Simulation summary

formula, space group, system, lab value, method, remark, result
alpha-tellurium(IV) oxide, #92, "chromium incorporated on the tellurium sublattice, 1-in-8 replacement", -, hybrid DFT (HSE06), -, lattice parameter a 4.907 Å; lattice parameter c 7.708 Å; mean dopant-site bond length (CN = 4) 1.771 Å; volume change per atom 0.340 %
TiNi2Al, P63/mmc, "neutral Ti-on-Ni antisite, 32-atom cell", -, AM05, -, density of states within about 0.4 eV of the Fermi energy 0.741 states/eV per atom
MgZrN2 (110), #141, 4.7 Å slab, -, DFT (r2SCAN), -, ionisation energy 3.69 eV
Hf2VS4Se2, #164, "neutral hafnium-on-vanadium antisite, 36-atom host supercell", -, DFT (r2SCAN), -, density of states within about 0.4 eV of the Fermi energy 0.171 states/eV per atom; spin polarization near E_F 69.94 %; total spin magnetic moment of the cell 3.362 Bohr magnetons; largest local spin magnetic moment μ_spin 1.411 Bohr magnetons
SrPt2In2, C2/m, -, -, MACE-MPA-0 (machine-learned potential), -, average volume per atom 24.8 Å^3/atom
TiAu2, #139, "manganese incorporated on the titanium sublattice, 1-in-9 replacement", -, DFT-PBEsol, -, substitutional energy 1.30 eV
barium copper sulfide fluoride (BaCuSF), #129, -, "band gap 3.2 eV (298 K, bulk sample, undoped)", N12-SX, -, theoretical E_gap 2.80 eV
La2PoTe, #123, -, -, r2SCAN+SOC, -, density of states within about 0.4 eV of the Fermi energy 0.700 states/eV per atom
CuC3NH4I, #2, "2D sheet, 2-layer", -, SOGGA, -, ionisation energy 4.28 eV
Hf2MnIr, #225, "cobalt incorporated on the iridium sublattice, 1-in-8 replacement", -, hybrid DFT (HSE06), -, density of states within about 0.4 eV of the Fermi energy 0.203 states/eV per atom; spin polarization near E_F 23.54 %; total spin magnetic moment of the cell 1.779 Bohr magnetons; largest local spin magnetic moment μ_spin 1.784 Bohr magnetons
Rh4CuZn3, #139, "neutral rhodium-on-zinc antisite (site 2 of 2), 32 atoms per supercell, pure elements as reference", -, BEEF-vdW, doubtful: it includes the strain energy of another functional's geometry, defect formation enthalpy ΔH_f 1.13 eV
Ag4Zn, #12, -, -, DFT-PBEsol, -, density of states within about 0.4 eV of the Fermi energy 0.260 states/eV per atom
SrAl6, #123, -, -, r2SCAN-L, -, theoretical E_gap 0.00 eV
Pt2SSe3, -, 2D sheet, -, DFT-PBEsol, doubtful, conduction band minimum below the vacuum level 4.56 eV
AgZnPO4, I-4, "(100) surface, 12.8 Å film", -, DFT (LDA), -, ionisation energy 7.21 eV
KNiAu3C6N6, P312, -, "a = 6.753, c = 7.752 Å (100 K, X-ray diffraction)", DFT (r2SCAN), -, lattice parameter a 6.808 Å; lattice parameter c 7.676 Å
URh2B2C, #69, -, -, AM05, -, density of states within about 0.4 eV of the Fermi energy 1.086 states/eV per atom; spin polarization near E_F 56.05 %; largest local spin magnetic moment μ_spin 1.684 Bohr magnetons
TaRh2Ni, #123, "neutral interstitial hydrogen atom, 32-atom host supercell", -, WC, -, density of states within about 0.4 eV of the Fermi energy 0.625 states/eV per atom
Sc2In3GaN6 (100), #12, 9.6 Å slab, -, DFT (r2SCAN), -, average distance from each atom to its closest neighbor 2.097 Å; z_max − z_min of the slab's atomic positions 8.071 Å; minimum atomic pair distance r_min 1.956 Å
TaFeCo2As2, #26, -, -, DFT (r2SCAN), -, magnetic moment 0.77 μB/atom
hexagonal gadolinium indate, -, "nitrogen incorporated on the oxygen sublattice (site 4 of 4), 1-in-18 replacement", -, DFT-PBEsol, -, lattice parameter a 6.341 Å; lattice parameter c 12.32 Å; mean dopant-site bond length (CN = 4) 2.347 Å; volume change per atom 0.610 %
Pt2PdGe, #69, "neutral palladium-site vacancy, 32-atom host supercell", -, DFT (r2SCAN), -, density of states within about 0.4 eV of the Fermi energy 0.365 states/eV per atom
Sr2Au4AlSn3, #115, -, -, DFT-PBEsol, -, lattice parameter a 4.560 Å; lattice parameter c 11.29 Å
KSmF4 (001), #62, 15.3 Å slab, -, hybrid DFT (HSE06), -, magnetic moment 0.83 μB/atom